Computed values

- AgCu5Sn2 [Pm, #6]: revPBE (remark: doubtful: it includes the strain energy of another functional's geometry) enthalpy of formation 0.11 eV per atom
- MgCuSn2H6 [Amm2]: DFT-PBEsol (remark: doubtful: it includes the strain energy of another functional's geometry) enthalpy of formation 0.23 eV per atom
- chalcopyrite copper gallium telluride, -1.6% biaxial strain in the (001) plane: DFT-PBE out-of-plane strain normal to (001) 1.675 %
- Pt3Bi2Se2 [I213], -1% uniaxial strain along [110]: DFT-PBE V/N 23.3 Å³/atom
- La4PdCuO8 [C2/m, #12]: MACE-MPA-0 (machine-learned potential) V/N 15.5 Å³/atom
- gold: EAM (force field) Voigt–Reuss–Hill shear modulus 27.53 GPa, VRH-averaged elastic modulus E 78.28 GPa, elastic stiffness c11 186.5 GPa, elastic stiffness c12 157.5 GPa, elastic stiffness c44 42.20 GPa, VRH Poisson's ratio 0.422 [measured: shear modulus = 27 GPa, Young's modulus = 77 GPa (298 K, commercial purity), C11 = 187 GPa (fcc, single crystal), C12 = 157 GPa (fcc), C44 = 42 GPa (cubic, single crystal, 296.5 K), Poisson's ratio = 0.42 (fcc, as drawn)]
- Sn2Si3CGe4 [Imm2, #44], +1% biaxial strain in the (001) plane: vdW-DF DOS within ~0.2 eV of E_F 0.111 states/eV per atom, energy difference ΔE with respect to the unstrained lattice 1.691 meV/atom, mean in-plane normal stress in the tension-positive convention 1.081 GPa
- CaCoV2O7 [P21, #4]: DFT-r2SCAN max. atomic spin moment m_s 2.850 μB
- tungsten disulfide, ultrathin sheet, +0.75% uniaxial strain in its plane, at right angles to a shortest lattice vector: DFT-PBE (remark: doubtful) work function 5.61 eV
- LuSi2NbO8 [I-4m2, #119]: DFT-PBE calculated bandgap 2.79 eV
- MgNi4S6 [R-3, #148]: SCAN DOS within ~0.4 eV of E_F 0.579 states/eV per atom
- CdZnSSe [P3m1, #156], on the lattice of HgZnSSe: DFT-PBEsol (remark: without LO-TO splitting) highest Γ-point phonon frequency 271 cm^-1
- In2GaP2As [P3m1, #156]: DFT (LDA) (remark: doubtful: the gap is so narrow that the bands may be crossed or inverted) calculated lowest direct band-gap energy E_dir 0.139 eV
- Y2HfTiO7 [C2/m], C2/m order with 100% unlike pairs: MACE-MPA-0 (machine-learned potential) transverse wave speed c_T in a polycrystalline solid 2.737 km/s, Debye temperature Θ_D from the average sound velocity 364.2 K
- γ-triphosphorus pentanitride, -3.6% uniaxial strain along [001]: optB88-vdW V/N 9.2 Å³/atom [measured: unstrained P3N5 (Imm2): volume = 9.25 Å³/atom (diffraction)]
- FeCoPtNi [Pmmm, #47], +1.5% biaxial strain in the (001) plane, other dimensions held: rVV10 magnetization M 1.40 μB/atom [measured: unstrained Fe0.25Co0.25Ni0.25Pt0.25 (alloy, Fm-3m): saturation moment per atom = 1.456 μB (50 K, isothermal magnetization curve)]
- GeSc2Te4, ultrathin sheet: DFT-HSE06 calculated bandgap 0.00 eV
- TiCrN2 [R-3m, #166], at 1.5 GPa: MACE-MPA-0 (machine-learned potential) V/N 8.8 Å³/atom
- SbGaAs2 [R3m]: DFT-PBEsol V/N 27.9 Å³/atom
- L12 Fe3Pt [Pm-3m, #221]: DFT-PBE DOS within ~0.2 eV of E_F 1.109 states/eV per atom, average electron speed at the Fermi level 2.890 10⁵ m/s, spin polarisation of the electronic states near the Fermi level -63.85 %, max. atomic spin moment m_s 2.730 μB [measured: ordered moment = 2.7 μB (Cu3Au type, for Fe, 4.2 K, atomically ordered)]
- LiPd2Sn [Fm-3m, #225]: RPBE enthalpy of formation -0.62 eV per atom
- HfMoO5 [Pm, #6], -1.5% uniaxial strain along [100]: DFT-PBE longest O bond length in the first coordination shell 2.153 Å, mean transverse strain ε_trans 0.431 %
- Sr2RuNbO6 [I4/m, #87], +1.6% biaxial strain in the (001) plane, other dimensions held: DFT-PBEsol average nearest-neighbour interatomic distance 2.131 Å, distance from ruthenium to the closest atom in its first coordination shell 1.999 Å, longest Ru bond length in the first coordination shell 2.025 Å
- tungsten diselenide, ultrathin sheet: SCAN valence band maximum below the vacuum level 5.30 eV
- Fe3Zn [Fm-3m, #225], at 5 GPa: DFT-PBEsol magnetization M 1.67 μB/atom
- LiCAF (LiCAF): B3LYP calculated lowest direct band-gap energy E_dir 10.16 eV [measured: band gap = 12.65 eV (Li2ZrF6 type)]
- ordered Sn0.25Ge0.75O2 [Immm, #71]: LAK calculated bandgap 2.23 eV
- ordered W0.6Mo0.4Si2 [Fmmm, #69], +3% uniaxial strain along [100]: DFT-r2SCAN DOS within ~0.4 eV of E_F 0.096 states/eV per atom
- rutile (titanium dioxide), -1.5% biaxial strain in the (001) plane: DFT-PBEsol (remark: without LO-TO splitting) highest Γ-point phonon frequency 823 cm^-1 [measured: unstrained TiO2 (rutile, P42/mnm): highest zone-centre phonon = 826 cm⁻¹ (single crystal, B2g mode)]
- trinickel silicide [Pm-3m, #221], +3.6% biaxial strain in the (111) plane, other dimensions held: DFT-PBEsol (remark: without LO-TO splitting) highest Γ-point phonon frequency 293 cm^-1
- RuMo7 [P2/m, #10]: PBEsol+SOC DOS within ~0.2 eV of E_F 0.907 states/eV per atom
- NiN6H12O4 [C2/m], +3.6% uniaxial strain along [010], other dimensions held: rev-vdW-DF2 magnetization M 0.09 μB/atom